Computed values

YBi3Cl12 (space group Im-3m) by DFT-PBE (remark: doubtful: it includes the strain energy of another functional's geometry) -> energy of mixing from BiCl3 and YCl3 in the Pm-3m structure 9.563 meV/atom
trigonal ordered Si₀.₅Ge₀.₃₇₅Sn₀.₁₂₅ (space group P3m1), neutral silicon vacancy (VSi) (next to 1 Ge and 3 Si), 32-atom simulation cell, with respect to the elemental phases by DFT-r2SCAN -> formation energy 0.95 eV
TaCr2 (space group P63/mmc) by DFT-PBEsol -> volume 13.5 Å³/atom [measured: volume 14.11 Å³/atom (diffraction)]
trigonal AuPdSn₂ (space group P-3m1), (11-20) face, 8.4 Å thin film by DFT-PBE -> mean distance to the nearest neighbour 2.746 Å, distance between the film's outermost nuclei 6.355 Å, shortest distance between two atoms 2.681 Å
rhombohedral ordered Sc₀.₇₅Al₀.₂₅N (space group R-3m), lead substituting for scandium (PbSc) (site 1 of 2), substituted fraction x = 1/12 by PET-MAD-S 1.6+D3(BJ) (machine-learned potential) -> substitution energy 7.40 eV
WS2, neutral W-on-S antisite in a sheet, 36-atom cell by HSE06@PBE (remark: doubtful) -> calculated widest gap near the Fermi level 1.162 eV
Y3Au2 (space group P4/mbm), (100) surface, 4.0 Å film by PW91 -> density of states within about 0.2 eV of the Fermi level 1.129 states/eV per atom
monoclinic Mg₂ZnCd₃O₆ (space group Cm) by DFT (LDA) -> hole mass (harmonic mean over directions) 0.504 m_e, energy of mixing from MgZn2O3 and MgCd2O3 in the Cm structure -4.577 meV/atom
orthorhombic CoNiSi₂ (space group Pmc2₁), (010) face, 11.7 Å thin film by DFT-r2SCAN -> work function 4.17 eV
hcp Ti by DFT-PBE -> volume 17.3 Å³/atom [measured: volume 17.66 Å³/atom (diffraction)]
tetragonal ScBAl₂N₄ (space group P-42m) by DFT-HSE06 -> calculated band gap 3.61 eV
monoclinic CoNi₂ (space group C2/m), (100) face, 18.0 Å thin film by DFT-PBEsol -> mean distance to the nearest neighbour 2.421 Å, distance between the film's outermost nuclei 15.95 Å, shortest distance between two atoms 2.409 Å
orthorhombic Ge₂Si (space group Pmn2₁), (100) face, H-terminated 7.8 Å slab by DFT (LDA) -> distance between the film's outermost nuclei other than H 5.895 Å, shortest distance between two atoms other than H 2.371 Å
ordered InTe₀.₂₅S₀.₇₅, 2D sheet by DFT (LDA) (remark: doubtful: it includes the strain energy of another functional's geometry) -> energy of mixing from InS and InTe as such sheets 6.685 meV/atom
monoclinic Al₅PAs₂Sb₂ (space group Cm), neutral aluminum vacancy (VAl) (next to 1 As, 1 P and 2 Sb), 30-atom simulation cell, with respect to the elemental phases by DFT-r2SCAN (remark: doubtful: it includes the strain energy of another functional's geometry) -> formation energy 3.57 eV
trigonal ordered Sn₀.₂₅Ge₀.₇₅ (space group P3m1), phosphorus substituting for tin (PSn) (next to 1 Ge and 3 Sn), 11.1% P-doped by DFT-r2SCAN -> density of states within about 0.4 eV of the Fermi level 0.149 states/eV per atom
tetragonal PtHgPb₄ (space group I422), (100) face, 15.1 Å thin film by DFT-PBE -> surface energy 0.31 J/m2
tetragonal SiS₂ (space group I-42d), (110) face, 8.0 Å thin film by DFT-PBE -> electron affinity 4.40 eV
m-LaNbO₄, (010) face, 5.7 Å thin film by DFT-PBEsol -> electron affinity 2.61 eV
ferroelectric LiNbO3 (space group R3c) by PET-OMAD-S (machine-learned potential) -> volume 10.5 Å³/atom [measured: volume 10.61 Å³/atom (293 K, diffraction)]
monoclinic AlBP₂ (space group Cm), (010) face, 6.6 Å thin film by DFT-r2SCAN (remark: doubtful: it includes the strain energy of another functional's geometry) -> surface energy 0.93 J/m2
hexagonal ZnS, chlorine substituting for sulfur (ClS), substituted fraction x = 1/18 by revPBE -> substitution energy 1.68 eV
tetragonal TiNiSi (space group P4/nmm), (100) face, 3.6 Å thin film by DFT-PBE -> surface energy 2.28 J/m2
cubic diamond (C), (110) face, H-terminated 3.8 Å slab by DFT-PBE -> ionization potential 3.87 eV
orthorhombic HfZr₃CN₃ (space group Pmmm), titanium substituting for hafnium (TiHf), substituted fraction x = 1/4 by revPBE -> density of states within about 0.4 eV of the Fermi level 0.312 states/eV per atom
rhombohedral Fe₂O₃ (space group R-3c), (0001) face, 8.8 Å thin film by DFT-PBE -> magnetic moment 0.80 μB/atom
orthorhombic Nb₂CN (space group Pmmn) by DFT-PBEsol -> volume 10.8 Å³/atom
monoclinic FeCoNi (space group P2/m) by SevenNet-l3i5 (machine-learned potential) -> volume 11.3 Å³/atom
BiSbSe₂Te, 2D sheet by DFT-r2SCAN -> electron affinity 4.75 eV
CuPt-ordered GaAlAs2 (space group R3m), (11-20) surface, 12.0 Å film by DFT-PBEsol -> electron affinity 4.28 eV
ZrSnS2Se2 (space group P2/m), sheet, 2 layers by PBE+D3(BJ) -> work function 6.11 eV
hexagonal BAs (space group P6₃/mmc), 2D sheet, 3-layer by rev-vdW-DF2 -> electron affinity 5.05 eV